How well do first-principles methods describe ilmenite-type NaBiO3?

### Volume
| source | value | notes |
|---|---|---|
| HSE06+D3 | 13.68 Å³/atom | calculated |
| revPBE+D3 | 14.52 Å³/atom | calculated |
| revTPSS | 14.77 Å³/atom | calculated |
| HSE06 | 14.37 Å³/atom | calculated |
| PBE+D3 | 15.02 Å³/atom | calculated |
| B3LYP | 14.83 Å³/atom | calculated |
| optB86b-vdW | 14.59 Å³/atom | calculated |
| PBE0 | 14.36 Å³/atom | calculated |
| LDA | 13.76 Å³/atom | calculated |
| vdW-DF3-opt2 | 14.53 Å³/atom | calculated |
| PBEsol | 14.52 Å³/atom | calculated |
| r2SCAN | 14.32 Å³/atom | calculated |
| PBE | 15.13 Å³/atom | calculated |
| r2SCAN+rVV10 | 14.07 Å³/atom | calculated |
| measured | 14.31 Å³/atom | diffraction |
| measured | 14.30 Å³/atom | diffraction |

### Density
| source | value | notes |
|---|---|---|
| optB86b-vdW | 6.37 g/cm³ | calculated |
| r2SCAN+rVV10 | 6.61 g/cm³ | calculated |
| PBEsol | 6.403 g/cm³ | calculated |
| r2SCAN+U | 6.49 g/cm³ | calculated |
| PBE | 6.15 g/cm³ | calculated |
| HSE06 | 6.47 g/cm³ | calculated |
| r2SCAN | 6.49 g/cm³ | calculated |
| HSE06+D3 | 6.8 g/cm³ | calculated |
| r2SCANh | 6.57 g/cm³ | calculated |
| measured | 6.5 g/cm³ | given as relative density |